Computed values

r²SCAN run on zinc-blende HgSe in F-43m finished: mean atomic volume = 29.6 Å³/atom [experiment: volume 27.98 Å³/atom (diffraction)]
HSEsol run on HfAg in P4/nmm finished: mean atomic volume = 19.0 Å³/atom
SCAN run on orthorhombic stannous selenide in Pnma finished: mean atomic volume = 27.9 Å³/atom [experiment: SnSe (Fm-3m): volume 27.27 Å³/atom (diffraction)]
r²SCAN run on Li2Pd3B in P4332 finished: mean atomic volume = 12.9 Å³/atom [experiment: volume 12.83 Å³/atom (diffraction)]